{"formula": "SrCa2Pd7B2", "sg": "R-3m", "xc": "r2SCAN", "real part of the relative permittivity at 633 nm": -2.4, "imaginary dielectric function ε2(633 nm)": 17}
{"formula": "BaCoTeO5", "sg": "C2/c, monoclinic", "xc": "r2SCAN+U shifted to the HSE06 gap", "refractive index extrapolated to infinite wavelength": 1.92, "high-frequency dielectric constant": 3.68, "real part of the complex refractive index at 589 nm": 1.97, "birefringence in the long-wavelength limit": 0.063, "birefringence at 589 nm": 0.071, "Abbe coefficient": 24}
{"formula": "Bi2Cu2O2SeS", "sg": "P4mm, tetragonal", "xc": "r2SCAN shifted to the HSE06 gap + spin-orbit coupling", "calculated absorption edge offset above Eg [eV]": 0.18, "threshold energy for direct absorption of 10 per micrometer [eV]": 1.65, "direct absorption coefficient at 589 nm [per μm]": 31, "theoretical maximum power conversion efficiency of a 0.5 μm thick solar cell from direct absorption [%]": 24.8}
{"formula": "Ti2GaSb3", "sg": "P-4m2, tetragonal", "xc": "r2SCAN", "plasma frequency [eV]": 3.54, "√⟨v_F²⟩ [×10⁵ m/s]": 4.85, "interconnect figure of merit ρλ [×10⁻¹⁶ Ω m²]": 20.5, "min. plasma freq. [eV]": 1.72, "largest intraband plasma frequency [eV]": 4.17, "resistivity–mean free path product along the best axis [×10⁻¹⁶ Ω m²]": 14.9}
{"formula": "Sc5Al2Sb", "sg": "I4/mcm, tetragonal", "xc": "r2SCAN", "ρλ figure of merit along the worst transport axis [×10⁻¹⁶ Ω m²]": 31.2}
{"formula": "lithium manganese phosphate", "sg": "Cmcm, orthorhombic", "xc": "r2SCAN+U", "G-modulus [GPa]": 53.4, "Young's modulus [GPa]": 139, "Poisson's ratio ν": 0.30, "density ρ [g/cm^3]": 3.57, "bulk modulus (K) [GPa]": 113, "universal anisotropy factor AU": 0.24, "expt.": "LiMnPO4 (lithiophilite, Pnma): density = 3.34 g/cm³"}
{"formula": "Sr3In2Al", "sg": "Pnma, orthorhombic", "xc": "r2SCAN", "Al-site Vzz [×10²¹ V/m²]": 1.75, "asymmetry parameter η of the Al EFG tensor": 0.46, "modulus of the aluminum nuclear quadrupole coupling e²Qq/h [MHz]": 6.21, "Al NQR frequency ν_NQR (highest line) [MHz]": 1.79}
{"formula": "Cs2P3", "sg": "Fmmm", "xc": "r2SCAN+rVV10 shifted to the HSE06 gap", "refractive index n along [100] at λ = 589 nm": 3.61, "refractive index at 589 nm for light polarized along b": 2.36, "refractive index at 589 nm for light polarized along c": 4.23}
{"formula": "trippkeite copper(II) metaarsenite", "xc": "r2SCAN", "in-plane (ab) electron effective mass [m0]": 24, "me*[001] [m0]": 2.7}
{"formula": "LiCa2Ge3", "sg": "Pnnm", "xc": "r2SCAN", "Ca 3d PDOS at EF (states/eV/Ca atom)": 0.17, "Ge 4s PDOS at EF (states/eV/Ge atom)": 0.003, "Ge 4p PDOS at EF (states/eV/Ge atom)": 0.20}
{"formula": "Cm3Si2S8Br", "sg": "C2/c", "xc": "r2SCAN", "volume [Å³/atom]": 23.0}
{"formula": "YNiSb", "sg": "P63mc, hexagonal", "xc": "r2SCAN", "volume [Å³/atom]": 20.4, "expt.": "YNiSb (F-43m): volume = 20.96 Å³/atom (diffraction)"}
{"formula": "copper pyrovanadate", "sg": "C2/m, monoclinic", "xc": "r2SCAN", "ΔEf [eV atom⁻¹]": -1.87}
{"formula": "Ba6Ag5Bi", "sg": "Immm, orthorhombic", "xc": "r2SCAN", "Ba 5p orbital occupancy per atom": 6.0, "normalized first moment of the occupied Ba 5p projected density of states about EF [eV]": -14.42, "Ag 4d orbital occupancy per atom": 9.9, "normalized first moment of the occupied Ag 4d projected density of states about EF [eV]": -4.80, "Bi 6s orbital occupancy per atom": 1.9, "normalized first moment of the occupied Bi 6s projected density of states about EF [eV]": -10.43}
{"formula": "Ba9Sn3N2", "sg": "P-3m1, trigonal", "xc": "r2SCAN", "real part of the relative permittivity at 633 nm": 12, "imaginary dielectric function ε2(633 nm)": 15}
{"formula": "Ag4CdSi2S7", "sg": "Cc", "xc": "r2SCAN", "centroid of the occupied S 3p PDOS (E_VBM = 0) [eV]": -3.24}